Computed values

crystal; symmetry; system; experimental value; functional; computed band-gap energy [eV]
EuPO4; P21/c; -; -; HSE06+D3; 3.1
Hg3AsS4Br; P63mc; -; band gap = 2.43 eV (optical absorption); LAK; 1.7
Na2In2SiS6; Cc; -; band gap = 3.27 eV (monoclinic); r2SCANh; 3.5
hübnerite (manganese tungstate); -; lattice parameters and atomic positions from r2SCAN+U; -; B3LYP; 3.5
covellite copper(II) sulfide; -; geometry: r2SCAN; -; HSE06 with spin-orbit coupling; 0.0
scheelite-type strontium molybdate; -; geometry: r2SCAN; -; an optimally tuned hybrid with spin-orbit coupling; 6.1
Ag2GeS3; Cmc21; -; band gap = 1.98 eV (optical absorption edge); B3LYP; 1.8
Li2WO3(TeO3); P21/c; -; -; HSEsol; 4.8